Calculations on Ga substituting for In (next to 1 As and 3 P) in In6P5As (space group C222) (1 in 12) with PET-OMat-S (machine-learned potential) yield a substitution energy of -0.2 eV. Calculations on a neutral O monovacancy (V_O) (site 3 of 3) in Sn3ZrO8 (space group Immm, No. 71) (24 atoms per supercell) with PBE yield a theoretical maximum bandgap in the neighbourhood of the Fermi energy of 1.199 eV and a theoretical electronic gap between occupied and empty levels of 1.199 eV. With PBEsol, we obtain for CuPt-type GaAs0.5Sb0.5 an atomic volume of 26 Å³/atom. Calculations on MnP-type ZrTe with PBE yield an atomic volume of 25 Å³/atom. When it is measured, the volume is 24.20 Å³/atom (293 K, diffraction). Calculations on NiRu3Si8 (space group Pm-3m) with PBE+rVV10L (remark: doubtful: it includes the strain energy of another functional's geometry) yield an enthalpy of mixing ΔH_mix from the Fm-3m end members NiSi2 and RuSi2 of -40.72 meV atom⁻¹. Calculations on L12 PtFe3(111) (film thickness 4.3 Å) with MACE-MPA-0 (machine-learned potential) yield an E_surf of 1.8 J/m². With r2SCAN+rVV10, we obtain for TiHfSr2O6 (space group P4/mmm, No. 123) (remark: doubtful: it includes the strain energy of another functional's geometry) an enthalpy of formation of -3.7 eV/atom. Calculations on IrMn3(0001) (space group P63/mmc, No. 194) (film thickness 8.0 Å) with PET-OMAD-S (machine-learned potential) yield an E_surf of 2.8 J/m². With r2SCAN, we obtain for CoCdO2 (space group R-3m, No. 166) (remark: doubtful: it includes the strain energy of another functional's geometry) an enthalpy of formation of -1.0 eV/atom. With PBEsol, we obtain for Cu substituting for Ni (next to 7 Fe and 5 Ni) in NiFe (space group Fmmm) (25% Cu) a D(E) averaged from about 0.4 eV below to about 0.4 eV above E_F of 0.870 states/eV per atom, a spin polarization near the Fermi level of -35.69 %, a net spin magnetisation per cell of 11.88 μB and a maximum spin magnetic moment on a single atom of 2.586 μB. With r2SCAN+D3(BJ), we obtain for a two-dimensional (2D) nanosheet of ordered InTe0.5Se0.5 (space group R3m, No. 160) (2-layer slab) a theoretical direct gap E_g,dir of 1.224 eV. With PBE, we obtain for Hf3CN2(100) (space group C2/m, No. 12) (film thickness 9.7 Å) an E_surf of 3.4 J/m². With PBE+D3(BJ), we obtain for As substituting for Te in Mo2S3Te (space group P-6m2) (1 in 6) an a of 3.204 Å, a cell parameter along the c axis of 25.04 Å, a mean dopant–neighbour distance over the 3 closest atoms of 2.556 Å and a per-atom volume change ΔV/V_0 of -1.288 %. With PBE+D3(BJ), we obtain for a neutral Ga self-interstitial (Ga_i) in GaIn3TeSe3 (space group P3m1, No. 156) (32 atoms per supercell) a maximum host-atom displacement of 0.191 Å. Calculations on Ge3Si2C(100) (space group Imm2, No. 44) (film thickness 7.2 Å) with PBEsol yield a D(E) averaged from about 0.2 eV below to about 0.2 eV above E_F of 0.206 states/eV per atom. Calculations on TiCoGe (space group P-62m) with r2SCAN yield a magnetic moment of 0.2 μB per atom. With PBEsol, we obtain for PtGeO3(010) (space group Cc, No. 9) (film thickness 17.6 Å) an IP of 5.8 eV. Calculations on Pd3Ir(10-10) (space group P-3m1, No. 164) (film thickness 4.7 Å) with LDA yield an average nearest-neighbor distance of 2.580 Å, a z_max − z_min of the slab's atomic positions of 2.672 Å and a minimum interatomic distance of 2.516 Å. Calculations on NbAs(110) (space group I41md, No. 109) (film thickness 4.9 Å) with PBEsol yield an E_surf of 1.8 J/m². With SevenNet-l3i5 (machine-learned potential), we obtain for InScSi2O7 (space group C2, No. 5) an atomic volume of 12 Å³/atom. With LDA, we obtain for ordered Cd0.75Zn0.25Te (space group Amm2, No. 38) a theoretical maximum bandgap in the neighbourhood of the Fermi energy of 0.518 eV and a theoretical electronic gap between occupied and empty levels of 0.518 eV. With PBEsol, we obtain for PaSO (space group F-43m, No. 216) (remark: doubtful: the cell and its end members may not have kept one structure) an enthalpy of mixing ΔH_mix from the Fm-3m end members PaO2 and PaS2 of 506.2 meV atom⁻¹. With LDA (VWN), we obtain for K3Ba (space group Fm-3m) (remark: doubtful: it includes the strain energy of another functional's geometry) a mixing energy relative to K and Ba in the Im-3m structure of 134.2 meV atom⁻¹. Calculations on a substitutional Ti impurity at the Nb site (Ti_Nb) in AlB2-type NbB2 (on 1 of 8 sublattice sites) with AM05 yield a D(E) averaged from about 0.4 eV below to about 0.4 eV above E_F of 0.310 states/eV per atom. With MACE-MPA-0+D3(BJ) (machine-learned potential), we obtain for the (11-20) surface of HfSiC2 (space group R3m) (9.9 Å film) an E_surf of 1.2 J/m². With r2SCAN+rVV10, we obtain for Cr substituting for Mo in WMoS2Te2 (space group P-6m2) (under -1.6% of biaxial strain in the (0001) plane (on the ordered crystal's own axes), 1 in 4) (remark: doubtful) a net spin magnetisation per cell of 0.478 μB and a maximum spin magnetic moment on a single atom of 1.854 μB. Calculations on a two-dimensional (2D) nanosheet of romarchite (SnO) (5-layer slab) with LDA (remark: doubtful) yield an E_vac − E_F of 4.2 eV. Measurements on SnO (P4/nmm) find a work function of 5.2 eV (film). With r2SCAN, we obtain for a (10-10)-cut slab of TiAgGe (roughly 12 angstroms thick, using the ordered phase's crystallographic axes, outermost silver atoms replaced by thallium) a magnetic moment of 0.3 μB per atom. With PBE, we obtain for W2Mo3 (space group C2/m) a D(E) averaged from about 0.2 eV below to about 0.2 eV above E_F of 0.521 states/eV per atom. Calculations on a (110)-cut slab of AlN (~11 Å thick, outermost Al replaced by Ga) with PBEsol yield an electron affinity (EA) of 3.6 eV. With PET-OMAD-S (machine-learned potential), we obtain for KH (space group Fm-3m, No. 225) a Hill-averaged shear modulus G_H of 10.78 GPa, a Young's modulus E in the Hill approximation of 25.75 GPa, an elastic stiffness c11 of 30.97 GPa, an elastic stiffness c12 of 5.63 GPa, an elastic stiffness c44 of 9.67 GPa and a Poisson's ratio ν_H in the Hill approximation of 0.195. With PBEsol, we obtain for a neutral S monovacancy (V_S) (site 2 of 2) in 4H-ZnS (biaxially strained by -1.5% in the (0001) plane, supercell of 32 atoms, zinc-rich) (remark: doubtful) an energy of formation of 2.0 eV.